Calculated properties

compound; space group; system; functional; remark; result; experimental value
Ca2PtPd3Si4; #115; neutral Pt antisite on the Pd site (5-fold site), 40-site supercell; r²SCAN+SOC; -; DOS within ~0.4 eV of EF 0.431 states/eV per atom; -
BaB2GeO6; #148; substitutional S impurity at the O site, sublattice concentration 1/24; SevenNet-0 (machine-learned potential); -; energy of substitution 3.98 eV; -
tiemannite (HgSe); -; substitutional Sn impurity at the Se site, with 6.25% tin; r2SCAN meta-GGA; doubtful: the moment doesn't fit the electron count, so bands are partly filled on this k-mesh; "net spin magnetisation per cell 0.963 μB; maximum site-projected spin moment 0.141 μB"; -
CaMgSc4O8; #160; substitutional Ba impurity at the Ca site, sublattice concentration 1/4; SevenNet-0+D3(BJ) (machine-learned potential); -; energy of substitution 3.01 eV; -
TlMo2O2Cl7; #2; neutral interstitial Mo, 24-site supercell; WC; doubtful: the moment doesn't fit the electron count, so bands are partly filled on this k-mesh; "theoretical largest eigenvalue gap in the neighborhood of the Fermi level 0.625 eV; theoretical E_gap (HOMO-LUMO) 0.000 eV"; -
CaMgGa2; Fm-3m; (110) surface, 4.9 Å film; SG4; doubtful: it includes the strain energy of another functional's geometry; surface energy 0.72 J/m^2; -
In2ZrCl6; C2/m; -; HSE06 hybrid DFT; -; electron effective mass m* 0.85 m_0; -
MoPt7; #139; -; r2SCAN meta-GGA; -; DOS within ~0.4 eV of EF 1.079 states/eV per atom; -
Ba2TiRuO6; #123; neutral Ti antisite on the Ru site, 40-site supercell; optB88-vdW; -; DOS within ~0.4 eV of EF 0.360 states/eV per atom; -
orthorhombic MgSnN2; -; (100) surface, 11.8 Å thick layer; r2SCAN meta-GGA; -; theoretical minimum vertical band gap 0.527 eV; bulk MgSnN2 (alloy, Fm-3m): band gap = 2.3 eV
FeIr3Ga2; #123; (101) surface, 11.4 Å thick layer; r2SCAN meta-GGA; -; magnetic moment 0.65 Bohr magnetons per atom; -
Ti4CSb2P; #164; neutral interstitial O atom, 32-site supercell; SCAN+rVV10; -; DOS within ~0.4 eV of EF 0.536 states/eV per atom; -
Ba2PN3; P-1; (001) surface, 6.3 Å film; HISS+SOC; doubtful: it includes the strain energy of another functional's geometry; surface energy 0.73 J/m^2; -
Mg3La3PdAu2; #189; -; MACE-MPA-0 (machine-learned potential); -; E_form -0.67 eV per atom; -
Ag2F5; #15; -; DFT (PBEsol); -; cell volume per atom 14.7 Å³ per atom; Ag2F5 (P-1): volume = 13.96 Å³/atom (diffraction)
Rb2AuCl; #166; (10-10) surface, 5.4 Å thick layer; DFT (PBEsol); -; valence band maximum below the vacuum level 4.49 eV; -
Rb3OI; P63/mmc; neutral O vacancy, 30-atom cell; HSE06 hybrid DFT; doubtful; "theoretical largest eigenvalue gap in the neighborhood of the Fermi level 1.591 eV; theoretical E_gap (HOMO-LUMO) 0.000 eV; net spin magnetisation per cell 0.001 μB"; -
AuPO4; #15; substitutional Se impurity at the O site (site 2 of 2), with 4.17% selenium; DFT-LDA; doubtful: the result may have an error that comes from the set-up or the analysis; theoretical largest eigenvalue gap in the neighborhood of the Fermi level 1.034 eV; -
HfZr4Ti2N7; R3m; -; SevenNet-l3i5 (machine-learned potential); -; bulk modulus K 251 GPa; -
TaFeCoGa; #216; -; DFT (PBEsol); -; cell volume per atom 12.6 Å³ per atom; -
Sr2AsCl; #166; (11-20) surface, 4.5 Å thick layer; HISS; -; valence band maximum below the vacuum level 4.01 eV; -
TiAl2; #59; (100) surface, 6.2 Å thick layer; PET-OMat-S (machine-learned potential); -; surface energy 1.37 J/m^2; -
La2NiCuSi4; #38; -; HSE06 hybrid DFT; -; DOS within ~0.4 eV of EF 0.237 states/eV per atom; -
TaCuZn2; #123; -; DFT (PBEsol); -; bulk modulus K 154 GPa; -
KNa2P; #59; (010) surface, 6.4 Å thick layer; HSE12; -; valence band maximum below the vacuum level 2.99 eV; -
HfTaNb2S8; -; substitutional N impurity at the S site (next to 2 Nb and 1 Ta) in a sheet, sublattice concentration 1/24; HSE06 hybrid DFT; doubtful: it includes the strain energy of another functional's geometry; energy of substitution 0.34 eV; -
Cu3Al4; R-3m; (11-20) surface, 7.0 Å film; TASK; -; theoretical Eg 0.00 eV; -
MgCd5S4Te2; P3m1; neutral S vacancy (site 2 of 4), 36-atom cell; HSE06 hybrid DFT; -; "theoretical largest eigenvalue gap in the neighborhood of the Fermi level 1.145 eV; theoretical E_gap (HOMO-LUMO) 1.145 eV"; -
ZrNb2CrC4; R3m; (11-20) surface, 7.9 Å film; r2SCAN meta-GGA; doubtful; surface energy 3.04 J/m^2; -
Cd3Hg5Se8; Pm; Zn substituting for Cd (site 1 of 3), 1 in 6; PET-MAD-S 1.6 (machine-learned potential); -; energy of substitution -0.09 eV; -
TiPdSi; #62; substitutional Ag impurity at the Pd site, sublattice concentration 1/8; r²SCAN+D3(BJ); -; energy of substitution 1.89 eV; -
pyrite-type SnO2; #205; substitutional Lu impurity at the Sn site, sublattice concentration 1/8; r2SCAN meta-GGA; -; energy of substitution -3.09 eV; -